DFT results

compound & symmetry & system & functional & remark & result & lab value \\
\hline
Sc2AlN3 & P-3m1 & - & HSE06 & - & calculated bandgap 1.43 eV & - \\
wurtzite indium nitride & No. 186 & (0001) plane strained biaxially by +3%, remaining dimensions unchanged & PBEsol & - & mean nearest-neighbour (NN) spacing 2.194 Å; shortest center-to-vertex distance in the N coordination polyhedron 2.194 Å; maximum first-shell bond length around nitrogen 2.201 Å & - \\
potassium tetrafluoroargentate(III) (KAgF4) & No. 140 & - & LAK & - & calculated bandgap 2.28 eV & - \\
tetragonal lead titanate & No. 99 & - & PBE & doubtful: it relaxed to a cell whose proportions differ from the given one's by over 8% & mean atomic volume 14.0 A^3/atom & volume 12.68 Å³/atom (298 K, diffraction) \\
B3 beryllium telluride & - & - & PBEsol & - & hole effective mass (harmonic mean over directions) 0.276 mₑ & - \\
NaCl-type barium sulfide & - & -0.75% (111) biaxial strain & PBE & - & E_strained − E_unstrained 0.895 meV/atom; mean biaxial stress (tension positive) -0.533 GPa & - \\
spinel MgRh2O4 & - & - & PBE & - & calculated bandgap 1.16 eV & - \\
antifluorite Rb2Se & Fm-3m & - & PBE & - & calculated bandgap 1.80 eV & - \\
In2NSb & No. 115 & - & PBEsol & doubtful: the cell is unstable against strain in DFT & elastic constant C11 36.73 GPa; elastic constant C12 99.08 GPa; elastic constant C13 67.16 GPa; elastic constant C33 77.79 GPa; elastic constant C44 11.83 GPa & - \\
cubic perovskite cesium calcium bromide & No. 221 & - & PW91 & - & ΔEf -2.25 eV atom⁻¹ & - \\
thallium tantalum selenide (Tl3TaSe4) & No. 217 & - & r2SCAN+rVV10 & - & mean atomic volume 30.7 A^3/atom & - \\
TiAl2B6 & No. 166 & - & PBEsol & - & DOS within ~0.4 eV of EF 0.234 states/eV per atom; Hill-averaged shear modulus GH 147.1 GPa; Hill-averaged Young's modulus 359.0 GPa; max. Γ phonon freq. (computed cell) 984.9 cm^-1; alloy formation enthalpy from the P6/mmm parent compounds TiB2 and AlB2 67.16 meV/atom; νH 0.220 & - \\